Simulation summary

Li4TiS3O in Cmc21
functional: RPBE
directionally averaged hole effective mass (harmonic mean): 1.083 mₑ

MgGeO2 in Pm
functional: rev-vdW-DF2
remark: doubtful
directionally averaged hole effective mass (harmonic mean): 3.528 mₑ

La4CuGaO8 in C2/m
functional: revPBE+D3(BJ)
remark: doubtful
directionally averaged hole effective mass (harmonic mean): 1.231 mₑ

AlB5P6 in Cm, +1.6% uniaxial strain along [100], other dimensions held
functional: GFN1-xTB (tight binding)
directionally averaged hole effective mass (harmonic mean): 0.221 mₑ
ΔE vs. the undeformed cell: 2.786 meV per atom
uniaxial stress (tension positive): 4.089 GPa

ordered Ga0.5Al0.5N in P3m1, -0.8% biaxial strain in the (0001) plane
functional: DFT (PBEsol)
directionally averaged hole effective mass (harmonic mean): 0.660 mₑ
ΔE vs. the undeformed cell: 2.044 meV per atom
average in-plane stress (tensile positive): -3.654 GPa

MgTiO3 (magnesium titanate) in C2/m, +3% biaxial strain in the (001) plane, other dimensions held
functional: r2SCAN meta-GGA
directionally averaged hole effective mass (harmonic mean): 2.964 mₑ
ΔE vs. the undeformed cell: 19.82 meV per atom
average in-plane stress (tensile positive): 9.517 GPa

alpha-germanium monosulfide, +3.6% biaxial strain in the (100) plane, other dimensions held
functional: rev-vdW-DF2
remark: doubtful
directionally averaged hole effective mass (harmonic mean): 2.952 mₑ
observed: unstrained GeS (orthorhombic layered, Pnma): hole mass = 1.59 m_e (along b, 77 K, ARPES)

Zn4TeSSe2 in Pm
functional: DFT (PBEsol)
directionally averaged hole effective mass (harmonic mean): 0.244 mₑ